YPtAu2 (space group I-4m2), neutral Pt vacancy, 36-atom cell; HSE06; average DOS within approximately ±0.4 eV of the Fermi level 0.286 states/eV per atom
monoclinic Y₂Fe₂Ga (space group No. 10); PET-OMat-S (machine-learned potential); volume per atom 19.6 Å³/atom
Pd3Se2 (space group R32), (0001) surface, 10.4 Å film; HSE06; average DOS within approximately ±0.2 eV of the Fermi level 0.536 states/eV per atom
cubic Ni₆In₂C (space group No. 225), neutral In monovacancy (VIn), supercell size: 36 atoms, reference: pure elements; optB88-vdW (remark: doubtful: it includes the strain energy of another functional's geometry); defect formation enthalpy ΔHf 1.45 eV
orthorhombic germanium disulfide (space group No. 43), W at the Ge position (WGe) (site 2 of 2), substituted fraction x = 1/12; r2SCAN; calculated largest spacing between adjacent energy levels near the Fermi level 1.048 eV; calculated electronic gap between occupied and empty levels 0.643 eV [observed: undoped GeS2 (phase not stated): band gap = 3.4 eV]
tetragonal Ca₂CuFeO₃S (space group No. 129), (100) facet, 3.7 Å thin film; HSE06 (remark: doubtful: the run may have ended in a false, metastable or unconverged electronic or spin state); net magnetic moment μ 0.61 μB/atom
bismuth selenobromide, neutral Bi monovacancy (VBi) in a sheet, calculated in a cell of 36 atoms; r2SCAN; total magnetic moment per cell 3 μ_B; max. atomic spin moment ms 0.465 μ_B
Ti5TaRu6 (space group Immm), neutral Ru-on-Ti antisite (site 1 of 3), 24-atom cell, from the pure elements; PBEsol; defect formation enthalpy ΔHf 2.57 eV
AgZnGa, (112̄0)-oriented film, thickness ≈ 9 Å, Au substituted for the outermost Ag; HSE06 (remark: doubtful); average DOS within approximately ±0.2 eV of the Fermi level 0.236 states/eV per atom
orthorhombic MnRh₆Al₅ (space group No. 65), (010) facet, 12.6 Å thin film; PBEsol; calculated bandgap energy 0.00 eV
LuAgSn, (101̄0)-oriented film, thickness ≈ 8 Å, Au substituted for the outermost Ag; BEEF-vdW; vacuum work function 4.84 eV
monoclinic Nb₆CP₂ (space group No. 12), Ti at the Nb position (TiNb) (14-fold site), substituted fraction x = 1/18; r2SCAN; substitutional energy -0.45 eV
tetragonal Ti₂NiAu (space group No. 99), (110) facet, 6.7 Å thin film; r2SCAN; mean nearest-neighbour distance 2.520 angstrom; slab thickness between the outermost nuclei 4.589 angstrom; separation of the closest pair of atoms 2.351 angstrom
spinel Mg₂VO₄, Ca at the Mg position (Ca(Mg)), substituted fraction x = 1/8; HSEsol; average DOS within approximately ±0.4 eV of the Fermi level 0.000 states/eV per atom; total magnetic moment per cell 4 μ_B; max. atomic spin moment ms 0.798 μ_B
MgCu2SiS4 (space group Pmn21, orthorhombic), substitutional B impurity at the Cu site, substituted fraction x = 1/8; HSE06; calculated largest spacing between adjacent energy levels near the Fermi level 2.525 eV; calculated electronic gap between occupied and empty levels 2.525 eV [observed: undoped MgCu2SiS4 (Pmn21): optical gap = 3.2 eV (at an unstated temperature, by diffuse reflectance)]
Cu2Sn3 (space group P63/mmc), (0001) surface, 12.6 Å film; HSE06; calculated bandgap energy 0.00 eV
trigonal AuAg (space group No. 164), (0001) facet, 9.5 Å thin film; HSE06 (remark: doubtful: it includes the strain energy of another functional's geometry); γ_surf 0.63 J/m2
rhombohedral KIrSe₂ (space group No. 166); PBEsol (remark: doubtful); directionally averaged hole effective mass (harmonic mean) 0.797 m_e
tetragonal YZnRhGe₂ (space group No. 119), (100) facet, 6.0 Å thin film; rMS-RPBEl (remark: doubtful); average DOS within approximately ±0.2 eV of the Fermi level 0.537 states/eV per atom
orthorhombic La₂GeS₅ (space group No. 55), (100) facet, 3.9 Å thin film; r2SCAN; γ_surf 0.60 J/m2
copper molybdate-III (space group No. 2), Al at the Cu position (AlCu), substituted fraction x = 1/4; BEEF-vdW (remark: not the ground state; doubtful: it includes the strain energy of another functional's geometry); substitutional energy -6.15 eV
tetragonal Pb₃SnSe₃Te (space group No. 99), (110) facet, 12.6 Å thin film; HISS; valence band maximum below the vacuum level 4.27 eV
trigonal Ga₇AlSe₆S₂ (space group No. 156), Bi at the S position (BiS) (next to 3 Ga), substituted fraction x = 1/6; r2SCAN+D3(BJ); substitutional energy 2.65 eV
TiSi2-type titanium digermanide, (110) facet, 8.6 Å thin film; HSE06 (remark: doubtful: it includes the strain energy of another functional's geometry); γ_surf 1.74 J/m2
rhombohedral YTa₂Ni₉ (space group No. 166), neutral Ta monovacancy (VTa), calculated in a cell of 36 atoms; vdW-DF2; average DOS within approximately ±0.4 eV of the Fermi level 1.056 states/eV per atom
ThOPo (space group P4/nmm), sheet, 2 layers; HISS; valence band maximum below the vacuum level 5.66 eV
orthorhombic CdHg₂Se₂Te (space group No. 36), (110) facet, 6.6 Å thin film; PBEsol; CBM depth below vacuum 4.20 eV
hexagonal La₇Ir₃ (space group No. 186); HSE06; average DOS within approximately ±0.4 eV of the Fermi level 0.875 states/eV per atom
HgSbAs (space group P3m1), (11-20) surface, 4.0 Å film; r2SCAN; mean nearest-neighbour distance 2.664 angstrom; slab thickness between the outermost nuclei 2.194 angstrom; separation of the closest pair of atoms 2.659 angstrom
tetragonal La₃ScPd₁₂ (space group No. 123); r2SCAN; unit-cell parameter a 4.154 angstrom; lattice parameter c 16.52 angstrom
monoclinic ordered ScTe₀.₇₅S₂.₂₅ (space group No. 8); rev-vdW-DF2; formation enthalpy -1.17 eV/atom
MgHf4Se8 (space group R-3m), Zr substituting for Hf (site 1 of 2), 1 in 8; PBEsol; substitutional energy -0.29 eV